Calculated properties

antifluorite Na₂Te, (110) surface, film 15.5 angstroms in thickness by HSE06@PBE -> calculated smallest valence-to-conduction band gap at the same k-point 2.782 eV
Al₂Si₂O₇, (001) film, ≈9-Å-thick layer with the outermost Al substituted by In, indices in the ordered crystal's lattice basis by HSE06 hybrid DFT -> calculated smallest valence-to-conduction band gap at the same k-point 3.532 eV
CdI2-type MgCl₂, sheet, 4-layer slab by HSE06@PBE -> calculated smallest valence-to-conduction band gap at the same k-point 7.106 eV [experiment: bulk MgCl2 (R-3m): band gap = 7.5 eV (estimated from Cl K X-ray emission and absorption spectra)]
chalcopyrite CuGaSe₂, (110) surface, film 5.9 angstroms in thickness by DFT-LDA -> calculated smallest valence-to-conduction band gap at the same k-point 0.923 eV [experiment: bulk CuGaSe2 (chalcopyrite, I-42d): band gap = 1.73 eV (low temperature)]
Li2PdO2 (Immm), (010) surface, 7.6 Å film by HSE06@PBE -> calculated smallest valence-to-conduction band gap at the same k-point 3.182 eV
BiSbTe3 (P2/m) by HSE06 hybrid DFT -> calculated smallest valence-to-conduction band gap at the same k-point 0.343 eV
Sb₃GaSeS₃Te₂ (No. 8), sheet, 2-layer slab by PBEsol+D3(BJ) -> calculated smallest valence-to-conduction band gap at the same k-point 0.241 eV
Cu₂S (No. 96), (001) surface, film 7.8 angstroms in thickness by HSE06 hybrid DFT -> calculated smallest valence-to-conduction band gap at the same k-point 2.437 eV [experiment: Cu2S (γ): smallest direct gap = 1.83 eV (film, 300 K, transmission and reflection)]